Simulation summary

DFT-PBE run on Hf₅ZrN₆ [#189], +1.5% [0001] uniaxial strain finished: volume = 12.0 Å³/atom
DFT-PBE run on ScGaO₃ [#8], under biaxial strain of -1.6% in the (010) plane (remark: doubtful) finished: hole mass (harmonic mean over directions) = 2.255 m_e
DFT-PBEsol run on Pd₂RuCoGe₂ [#187] finished: density = 10.59 g/cm³, mean distance to the nearest neighbour = 2.485 Å, lattice constant a = 4.170 Å, lattice constant c = 5.395 Å, mean distance from the Co site to its 11 nearest neighbours = 2.645 Å
HSE06@PBE run on In₃GaN₄ [#186], under biaxial strain of +1% in the (101̄0) plane finished: computed band gap = 1.05 eV
DFT-PBEsol run on HfZrGe₂O₈ [#82], +2.25% (100) biaxial strain, out-of-plane dimension fixed finished: energy relative to the unstrained cell = 15.58 meV/atom, mean in-plane stress, positive in tension = 10.14 GPa
DFT-PBE run on Au3Cu [Pm-3m] finished: volume = 16.5 Å³/atom; vs expt.: volume 15.76 Å³/atom (diffraction)
PBE+D3(BJ) run on Mg₃Cd₂Zn₃Se₈ [#35] finished: mean electron mass = 0.13 m_e
AM05 run on Na₂NiO₂ [#36] finished: energy of formation = -1.19 eV/atom
CHGNet 0.3.0+D3(BJ) (machine-learned potential) run on TaNbO₅ [#25], [100], [001] shear strain component = +1.12% finished: energy relative to the unstrained cell = 0.197 meV/atom, shear stress = 0.392 GPa
DFT-PBE run on Mg3Au [P63/mmc], -0.8% biaxial strain in the (0001) plane finished: lattice constant a = 4.669 Å, lattice constant c = 8.560 Å, density = 5.547 g/cm³, mean distance to the nearest neighbour = 2.747 Å, shortest distance from Mg to its first shell of neighbours = 2.695 Å, longest distance from Mg to its first shell of neighbours = 3.075 Å; vs expt.: unstrained Mg3Au (P63/mmc): a = 4.64, c = 8.46 Å (diffraction)
DFT-PBEsol run on Pb₂HfSnO₆ [#25] finished: energy of formation = -2.07 eV/atom
AM05 run on GaAlO₃ [#8] finished: computed smallest direct gap = 3.092 eV; vs expt.: GaAlO3 (alloy, R-3c): band gap 6.45 eV (film, XPS energy-loss onset)